When MoNiGa (I4mm, no. 107) (lattice fixed to that of TaNiGa) is calculated with PBEsol, the computed band gap is 0.0 eV. When ScRh2PtB (P4/mmm) is calculated with HSE06, the computed band gap is 0.0 eV. We ran WC on AgInGa2 (Pmm2) (on the lattice of AgInSn2) and found that its computed band gap is 0.0 eV. When TiNb2Si2C5 (R3m, no. 160) is calculated with HISS, the computed band gap is 0.0 eV. We ran HSE06 on Ir6Zn3ZrAl2 (Immm) (-1.5% biaxial strain in the (100) plane) and found that its computed band gap is 0.0 eV. We ran PBEsol on Ba4Cd2Sb3P (Cm, no. 8) (lattice fixed to that of Ba4Zn2Sb3P) and found that its computed band gap is 0.3 eV. When Pt4AgTiCu4 (Pmmm, no. 47) (pressure: 5 GPa) is calculated with HSE06, the computed band gap is 0.0 eV. As measured, TiSi2 (Cmcm) has a band gap of 0 eV (C49, metallic, no gap). When C49 titanium disilicide (Cmcm, no. 63) is calculated with r2SCAN-L, the computed band gap is 0.0 eV. We ran GW (G0W0@HSE06) on CaClI (C2/m, no. 12) ([001] axis strained uniaxially by +1.5%) (remark: doubtful: the step to a band edge, which was taken from another method's bands, may not hold here) and found that its computed band gap is 6.5 eV. Experimentally, unstrained SiC (hexagonal, c = 1.5117 nm, P63mc) has a band gap of 2.86 eV (300 K). We ran evGW@r2SCAN on silicon carbide (SiC) (P42/mnm, no. 136) ([100] axis strained uniaxially by -3%) and found that its computed band gap is 3.2 eV. Measurements on KBiS2 (R-3m) find a band gap of 1.55 eV (powder, diffuse reflectance). We ran BEEF-vdW on potassium bismuth sulfide (KBiS2) (P-3m1, no. 164) and found that its computed band gap is 1.4 eV. When Y2AlN3 (Immm, no. 71) is calculated with r2SCAN, the computed band gap is 1.1 eV. We ran LDA on Ga4SiGeTe2 (I-4, no. 82) and found that its computed band gap is 0.6 eV. When Ta3Nb2Zn (P4/mmm) is calculated with r2SCAN+SOC, the computed band gap is 0.0 eV. When PdO2F (C2221, no. 20) is calculated with r2SCAN, the computed band gap is 0.0 eV. We ran TASK on GaAl2As3 (P3m1, no. 156) (biaxially strained by +2% in the (10-10) plane, cell otherwise fixed) and found that its computed band gap is 1.9 eV. We ran HSE12s on Li3ClI2 (Imm2) (-0.75% biaxial strain in the (001) plane) and found that its computed band gap is 5.2 eV. Measurements on MgSnO3 (phase not stated) find an optical gap of 3.38 eV (film, direct allowed, spray-deposited from 1:1 Mg:Sn solution, annealed at 500 C, Tauc plot). When magnesium metastannate (MgSnO3) (P21/m, no. 11) (lattice fixed to that of MgGeO3) is calculated with HSE06+D3, the computed band gap is 3.3 eV. In experiments on Cu2InGaTe4 (alloy, I-42d), the band gap is 1.27 eV (film, optical absorption). We ran r2SCAN0 on Cu2InGaTe4 (I-42m, no. 121) and found that its computed band gap is 1.6 eV. We ran PBEsol+SOC on BaMnGe (P4/nmm, no. 129) ((100) biaxial strain, ε = -3%) and found that its computed band gap is 0.0 eV. We ran DD-r2SCANH on CdBe4SSe4 (I-4m2, no. 119) and found that its computed band gap is 3.7 eV. We ran HSE06 on LaZnAl (Imma, no. 74) and found that its computed band gap is 0.0 eV. In experiments on HgS (P3221), the band gap is 2.1 eV (red HgS). When cinnabar (mercury sulfide) is calculated with revPBE0, the computed band gap is 3.0 eV. We ran HSE06 on beryllium peroxide (BeO2) (Pa-3, no. 205) and found that its computed band gap is 6.9 eV.